| formula | space group | case | measured | method | remark | result |
|---|---|---|---|---|---|---|
| ordered MgS0.25Te0.75 | #25 | P atom occupying a S lattice site, 1 in every 4 substituted | - | DD-RSH-CAM | doubtful | computed largest eigenvalue gap in the neighborhood of the Fermi level 1.603 eV |
| Fr4Na3LiTe4 | #121 | - | - | PET-MAD-S 1.6 (machine-learned potential) | - | enthalpy of formation -1.16 eV atom⁻¹ |
| Sc2Te3 | #167 | - | - | HISS+SOC | - | computed Eg 1.07 eV |
| Hg2Zn3S4Se | I-4m2 | (100) surface, 3.9 Å film | - | HISS+SOC | - | computed Eg 3.09 eV |
| alpha-B | R-3m | Fe substituting for B (6-fold site), 1 in 48 | - | r²SCAN | doubtful: the cell isn't fully relaxed | net spin magnetisation per cell 1 μB; largest single-site spin moment (m_max) 0.718 μB |
| BaCuSeF | #129 | - | band gap 3.0 eV (optical measurement) | HSE06 | - | computed lowest direct band-gap energy E_dir 2.605 eV |
| Li2TeCl6 | P-31m | sheet, 3 layers | - | PBEsol+D3(BJ) | - | ionization potential (IP) 7.11 eV |
| Ta10Ga6C | #162 | Ge atom occupying a Ga lattice site, 1 in every 12 substituted | - | r²SCAN | - | lattice parameter a 7.686 Å; cell parameter along the c axis 5.246 Å; doped-site bond distance d_avg, averaged over the 12 nearest neighbours 2.848 Å; volumetric strain based on volume per atom -0.091 % |
| SrCu2O3 | #65 | Hf atom occupying a Cu lattice site, 1 in every 12 substituted | - | OFR2 | doubtful: it includes the strain energy of another functional's geometry | substitution energy E_sub -6.05 eV |
| CaMg2AsSb | #156 | neutral Sb vacancy defect, simulation box of 45 atoms | - | r²SCAN | - | average outward relaxation of the first-neighbor shell around the defect -0.070 Å; maximum host-atom displacement Δr_max 0.396 Å |
| Sc3Ru2Cu | #123 | Ni atom occupying a Ru lattice site, Ni doping level: 12.5% | - | PBEsol | - | DOS near EF (about ±0.4 eV) 0.545 states/eV per atom |
| Sr2IrCoSi2 | #115 | - | - | HSE06 | - | DOS near EF (about ±0.4 eV) 0.408 states/eV per atom |
| In2Ga5P3Sb4 | #8 | N atom occupying a P lattice site (next to 4 In), 1 in every 9 substituted | - | r2SCAN+D4 | - | computed highest occupied to lowest unoccupied eigenvalue gap 0.000 eV |
| (0001)-oriented Mg3Zr4 surface | #176 | 7.5 Å slab | - | PET-OMAD-S (machine-learned potential) | - | surface formation energy 1.31 J/m^2 |
| Ta2WCo12 | #87 | - | - | PBEsol | - | mass density 12.20 g/cc; average nearest-neighbour interatomic distance 2.431 Å; lattice parameter a 5.678 Å; cell parameter along the c axis 10.58 Å; mean separation ⟨d⟩ between tantalum and its 12 closest neighbors 2.558 Å; mean separation ⟨d⟩ between tungsten and its 12 closest neighbors 2.527 Å |
| Zr2Si | P-62m | (10-10) surface, 6.3 Å film | bulk Zr2Si (tetragonal, I4/mcm): band gap 0 eV (metallic, no gap) | r2SCAN+SOC | - | computed Eg 0.00 eV |
| PtS2Cl2 | #12 | free-standing 2D crystal, 2-layer-thick film | - | vdW-DF2 | - | ionization potential (IP) 7.03 eV |
| Hf2TaSnS8 | #156 | La atom occupying a Hf lattice site (site 2 of 2), 1 in every 8 substituted | - | MS0 | - | DOS near EF (about ±0.4 eV) 0.264 states/eV per atom |
| Sc6PtTe2 | P31m | - | - | r2SCAN+SOC | - | DOS near EF (about ±0.4 eV) 0.988 states/eV per atom |
| PtGaAl4 | #141 | - | - | r2SCAN+SOC | - | enthalpy of formation -0.55 eV atom⁻¹ |
| Mg4Ag4Bi3Sb | #107 | - | - | WC | doubtful: it includes the strain energy of another functional's geometry | enthalpy of formation -0.16 eV atom⁻¹ |
| Hg3Zn3Se2Te4 | #25 | - | - | PET-MAD-S 1.6 (machine-learned potential) | - | V/N 29.7 Å³/atom |
| (100)-oriented SrZn2Sn2 surface | #11 | 4.7 Å slab | - | HSE06 | - | DOS near EF (about ±0.2 eV) 0.351 states/eV per atom |
| YNb2B6 | P6/mmm | (10-10) surface, 4.7 Å film | - | HISS | - | vacuum work function 4.93 eV |